First-principles data

B substituting for C (site 1 of 4) in 8H-SiC (P63mc) (3.12% B) was studied in DFT-r2SCAN, where its computed max. energy gap near EF equals 1.372 eV and its computed electronic gap between occupied and empty levels equals 0.000 eV. In the lab, undoped SiC (8H, P63mc) shows a band gap of 2.86 eV (indirect, exciton gap).
Within B3LYP, monoclinic ordered Hf0.5Ti0.5O2 (Cm) is found to have a computed max. energy gap near EF of 4.951 eV and a computed electronic gap between occupied and empty levels of 4.951 eV. As measured, Hf0.5Ti0.5O2 (orthorhombic, Pbcn) has an optical gap of 3.42 eV (film, annealed, indirect allowed transition, XPS Hf:Ti 0.38:0.62, optical absorption).
Within PBE0, tetragonal ordered MgS0.5Se0.5 (I-4m2) is found to have a computed max. energy gap near EF of 4.384 eV and a computed electronic gap between occupied and empty levels of 4.384 eV.
rhombohedral GeSb2Te4 (R3m) was studied in B3LYP (remark: doubtful), where its computed max. energy gap near EF equals 0.829 eV and its computed electronic gap between occupied and empty levels equals 0.829 eV.
Within PBE0@PBE, a neutral vacant S site (Va_S) in trigonal ordered MoS0.5Se1.5 (P3m1) (calculated in a cell of 24 atoms) is found to have a computed max. energy gap near EF of 1.119 eV and a computed electronic gap between occupied and empty levels of 1.119 eV.
Within DFT-r2SCAN, C replacing N (C_N) (site 3 of 4) in monoclinic Si2GeN4 (P2_1/m) (1 of 16 replaced) is found to have a computed max. energy gap near EF of 2.366 eV and a computed electronic gap between occupied and empty levels of 1.250 eV.
Bi replacing Ge (Bi_Ge) in monoclinic GeSi2O6 (C2) (1 of 4 replaced) was studied in DFT-PBE, where its computed max. energy gap near EF equals 3.126 eV and its computed electronic gap between occupied and empty levels equals 0.469 eV.
Within HSE06@PBE, a neutral vacant Y site (Va_Y) (site 2 of 2) in trigonal GaY2N3 (P3m1) (calculated in a cell of 24 atoms) (remark: doubtful) is found to have a computed max. energy gap near EF of 0.782 eV.
A neutral Ar interstitial (Ar_i) in trigonal Cd2SnS3 (P-3m1) (calculated in a cell of 24 atoms) was studied in PBE0, where its computed max. energy gap near EF equals 1.521 eV and its computed electronic gap between occupied and empty levels equals 1.521 eV.
trigonal ordered W0.5Mo0.5SSe (P3m1) was studied in PBE+D3(BJ), where its computed max. energy gap near EF equals 0.623 eV and its computed electronic gap between occupied and empty levels equals 0.623 eV. Measurements on W0.5Mo0.5SSe (alloy, P63/mmc) find an optical gap of 1.74 eV (nanostructure, UV-Vis absorbance).
A neutral native S interstitial (S_i) in trigonal ordered WS0.25Se1.75 (P3m1) (calculated in a cell of 36 atoms) was studied in PBE+D3(BJ), where its computed max. energy gap near EF equals 0.454 eV and its computed electronic gap between occupied and empty levels equals 0.454 eV.
Within DFT (LDA), Na6AsPSe8 (P-4) is found to have a computed max. energy gap near EF of 0.608 eV and a computed electronic gap between occupied and empty levels of 0.508 eV.
C replacing N (C_N) (next to 4 Al) in trigonal ordered In0.5Al0.5N (P3m1) (with 6.25% carbon) was studied in DFT-PBE, where its computed max. energy gap near EF equals 0.420 eV and its computed electronic gap between occupied and empty levels equals 0.000 eV. In the lab, In0.5Al0.5N (alloy, wurtzite, P63mc) shows an optical gap of 2.56 eV (film, sputtered on sapphire, degenerate n-type 10^20-10^21 cm-3, Burstein-Moss shifted).
A two-dimensional crystal of ordered Mg0.5Zn0.5H2O2 was studied in HSE06@PBE, where its computed max. energy gap near EF equals 4.394 eV and its computed electronic gap between occupied and empty levels equals 4.394 eV.
Within PBE+D3, Ge3Si3N8 (P-6) is found to have a computed max. energy gap near EF of 2.910 eV and a computed electronic gap between occupied and empty levels of 2.910 eV.
Within PBE+D3(BJ), Sn replacing Ga (Sn_Ga) in tetragonal GaNO4 (I-4) (1 of 4 replaced) is found to have a computed max. energy gap near EF of 2.122 eV and a computed electronic gap between occupied and empty levels of 0.180 eV.
rhombohedral ordered In1.5Ga0.5O3 (R3) was studied in PBE+D3(BJ), where its computed max. energy gap near EF equals 1.106 eV and its computed electronic gap between occupied and empty levels equals 1.106 eV.
A neutral S-on-Se antisite (S_Se) in orthorhombic Li3PS2Se2 (Fmm2) (calculated in a cell of 32 atoms) was studied in HSE06@PBE, where its computed max. energy gap near EF equals 3.291 eV and its computed electronic gap between occupied and empty levels equals 3.291 eV.
Within DFT-PBE, Ba substituting for Cs in CsK3Cl4 (C2/m) (1 in 4) is found to have a computed max. energy gap near EF of 4.757 eV and a computed electronic gap between occupied and empty levels of 0.000 eV.
Within HSE06@PBE, a two-dimensional crystal of BiInSe3 is found to have a computed max. energy gap near EF of 1.708 eV and a computed electronic gap between occupied and empty levels of 1.708 eV.
Within DFT-HSE06, trigonal Al6PN2As3 (P31m) is found to have a computed max. energy gap near EF of 0.618 eV and a computed electronic gap between occupied and empty levels of 0.618 eV.
Within HSE06@PBE, a neutral vacant Se site (Va_Se) (site 2 of 2) in monoclinic ordered CdS0.6Se0.4 (Cm) (calculated in a cell of 30 atoms) is found to have a computed max. energy gap near EF of 1.652 eV and a computed electronic gap between occupied and empty levels of 1.652 eV.
Within HSEsol, trigonal GeSi2 (P-3m1) is found to have a computed max. energy gap near EF of 0.932 eV and a computed electronic gap between occupied and empty levels of 0.932 eV.
Te replacing Cl (Te_Cl) in cubic CaCl2 (Fm-3m) (1 of 32 replaced) was studied in DFT-HSE06, where its computed max. energy gap near EF equals 3.411 eV, its computed electronic gap between occupied and empty levels equals 0.967 eV, its total spin moment per cell equals 1 μB and its max. atomic spin moment ms equals 0.435 μB. Measurements on undoped CaCl2 (Pnnm) find a band gap of 10.5 eV (single crystal, XPS and quantum yield).
Zn replacing Ga (Zn_Ga) in hexagonal ordered In0.25Ga0.75N (P6_3mc) (1 of 12 replaced) was studied in r2SCAN+rVV10, where its computed max. energy gap near EF equals 1.356 eV and its computed electronic gap between occupied and empty levels equals 0.000 eV. In the lab, In0.25Ga0.75N (alloy, P63mc) shows a band gap of 2.55 eV (film, 105 nm, 295 K, optical transmission).
Within DFT-HSE06, tetragonal BSbO4 (I-4) is found to have a computed max. energy gap near EF of 4.619 eV and a computed electronic gap between occupied and empty levels of 4.619 eV.
W2Mo2Te5SSe2 (Cm) was studied in PBEsol0, where its computed max. energy gap near EF equals 1.827 eV and its computed electronic gap between occupied and empty levels equals 1.827 eV.
A neutral vacant Se site (Va_Se) (site 2 of 3) in monoclinic ordered SnS1.25Se0.75 (Cm) (calculated in a cell of 24 atoms) was studied in DFT-PBEsol, where its computed max. energy gap near EF equals 0.383 eV and its computed electronic gap between occupied and empty levels equals 0.383 eV. In the lab, undoped SnS1.25Se0.75 (alloy, P-3m1) shows an optical gap of 1.71 eV (300 K, piezoreflectance).
A neutral Bi-on-Te antisite (Bi_Te) (next to 3 Bi and 3 Sb) in a sheet of BiSbTe3 (calculated in a cell of 20 atoms) was studied in revPBE (remark: doubtful: the moment doesn't fit the electron count, so bands are partly filled on this k-mesh), where its computed max. energy gap near EF equals 0.490 eV and its computed electronic gap between occupied and empty levels equals 0.000 eV.
Within DFT-PBE, Ti substituting for Sn (site 2 of 2) in SnO2 (Cmmm) (under -2.4% of biaxial strain in the (110) plane, 1 in 8) is found to have a computed max. energy gap near EF of 1.554 eV and a computed electronic gap between occupied and empty levels of 1.554 eV. Measurements on undoped SnO2 (phase not stated) find a band gap of 3.6 eV (macroscopic bulk).
Within optB88-vdW, a neutral vacant S site (Va_S) (next to 4 Cd) in trigonal Cd5HgS2Se4 (P3m1) (calculated in a cell of 36 atoms) is found to have a computed max. energy gap near EF of 0.377 eV and a computed electronic gap between occupied and empty levels of 0.377 eV.
Within DFT-PBEsol, B replacing Ga (B_Ga) in orthorhombic ordered Ga0.5Al0.5N (Pmc2_1) (1 of 8 replaced) is found to have a computed max. energy gap near EF of 3.002 eV and a computed electronic gap between occupied and empty levels of 3.002 eV.